DFT results

Crystal	Space group	System	Theory	Remark	Result	measured
MgLa₂ZrO₆	R-3	ε_biax = +1.5% in the (0001) plane, all other strains zero	WC	-	theoretical min. direct gap 4.230 eV	-
CaLaBiZrO₆	R3	using the SrLaBiZrO₆ cell parameters	r2SCANh	-	theoretical min. direct gap 4.795 eV; median optical excitation energy 8.492 eV	-
PdGeS₂Se	C2/m	ε_biax = +1.5% in the (010) plane, all other strains zero	LDA	-	theoretical min. direct gap 1.201 eV	-
ordered Ge₀.₅Si₃.₅C	Cm	using the SnSi₇C₂ cell parameters	HSE06	-	theoretical min. direct gap 0.928 eV	-
Sr₃MgFe₂O₉	P-3m1	using the Ba₃MgFe₂O₉ cell parameters	HSE06	-	theoretical min. direct gap 1.349 eV; highest spin moment of any atom 2.892 Bohr magnetons	-
Cs₂SeCl₂Br₄	I4/mmm	-	r2SCAN0	-	theoretical min. direct gap 3.856 eV	-
Cs₂CaMn₂Te₄	C2/m	ε_biax = +0.8% in the (010) plane	HSE06	-	theoretical min. direct gap 2.898 eV; highest spin moment of any atom 4.438 Bohr magnetons	-
C₆H₁₂N₂O₄	P-1	-	rVV10	-	theoretical min. direct gap 2.992 eV	-
C₁₀H₁₆N₂O₃Te₄	C2/c	-	r2SCAN+D3(BJ)	-	theoretical min. direct gap 2.000 eV	-
cadmium silicon phosphide chalcopyrite	-	-	LAK	-	theoretical min. direct gap 1.992 eV	smallest direct gap 2.71 eV (300 K, reflectance spectra)
orthorhombic antiperovskite Sr₃SiO	-	strained +2.25% in shear between [100] and [010]	HSE06	-	theoretical min. direct gap 0.838 eV	Sr3SiO (Pnma): optical gap 0.84 eV (from a Tauc plot for a direct gap, at room temperature, by diffuse reflectance, on a pressed powder)
CaPdO₃	P6₃mc	using the CaNiO₃ cell parameters	GW (G0W0 from r2SCAN)	-	theoretical min. direct gap 3.193 eV	-
IrAsTe	Pca2₁	-2.25% strain along the [010] axis, no transverse cell relaxation	TASK	-	theoretical min. direct gap 1.678 eV	-
C₃H₉ISn	P2₁/m	-	rVV10	-	theoretical min. direct gap 3.583 eV	-
pentacene	P-1	pressurized to 2 GPa	r2SCAN+D3(BJ)	-	theoretical min. direct gap 0.325 eV	C22H14 (P-1) at ambient pressure: optical gap 1.78 eV (10 K, reflectance and transmission)
Cs₂H₂Te	C2/c	ε_biax = +2% in the (010) plane, all other strains zero	HSE06	-	theoretical min. direct gap 3.613 eV; elastic strain energy 2.012 meV/atom; half-trace of the in-plane stress tensor (compression negative) 0.429 GPa	-
Sr₅Bi₂OTe	P4/mmm	-	PBEsol	-	theoretical min. direct gap 0.706 eV	-
C₂H₁₈CdN₂O₁₂S₂	P-1	ε_biax = +1.6% in the (001) plane	DD-RSH-CAM	-	theoretical min. direct gap 9.943 eV	-
ordered Sc₀.₆₂₅Ga₀.₃₇₅N	C222	-	HSE06	-	theoretical min. direct gap 2.227 eV; median optical excitation energy 6.769 eV	-
palmierite-type strontium orthovanadate	-	ε_biax = +1.5% in the (0001) plane	HSE06	-	theoretical min. direct gap 5.531 eV; elastic strain energy 2.251 meV/atom; half-trace of the in-plane stress tensor (compression negative) 1.873 GPa	unstrained Sr3V2O8 (R-3m): optical gap 3.75 eV (powder, diffuse reflectance edge)
CuSiAsS	R3m	-	PBE0	-	theoretical min. direct gap 1.978 eV; median optical excitation energy 5.914 eV	-
GeSb₄Se₇	P-3m1	-	vdW-DF2	-	theoretical min. direct gap 0.252 eV	-
CsLaCdSe₃	Cmcm	using the CsLaCdTe₃ cell parameters	CAM-B3LYP	-	theoretical min. direct gap 5.552 eV	-
ScGaAl₂O₆	P-3m1	+3% strain along the [0001] axis, no transverse cell relaxation	PBE0	-	theoretical min. direct gap 5.736 eV	-
Cs₂YScSe₄	P-3m1	using the Cs₂YScS₄ cell parameters	r2SCAN	-	theoretical min. direct gap 2.557 eV	-
InGa3Te2Se2	Cm	-1% uniaxial strain along [010]	HSE06+D3	-	theoretical min. direct gap 1.076 eV; elastic strain energy 0.730 meV/atom; applied uniaxial stress (σ > 0 for tension) -0.707 GPa	-
fcc Ar	Fm-3m	at 4 GPa	HSE06+D3	-	theoretical min. direct gap 10.87 eV	Ar (solid, Fm-3m) at ambient pressure: band gap 14.16 eV (4.2 K, exciton absorption series limit)
C₁₆H₂₂O₈	P-1	pressurized to 2 GPa	r2SCAN+D3(BJ)	-	theoretical min. direct gap 2.853 eV	-
Sn₂TiPbO₆	P4mm	-	GW (G0W0 from r2SCAN)	-	theoretical min. direct gap 3.441 eV	-
ordered Si₀.₅Ge₀.₅O₂	I-4	-	HSE06	-	theoretical min. direct gap 6.849 eV	-
SrBr2	P63/mmc	-	WC	-	theoretical min. direct gap 2.723 eV	-
Ba₂SrCu₃As₃	R32	-0.5% axial strain in the [11-20] direction	HSE06	doubtful	theoretical min. direct gap 0.589 eV	-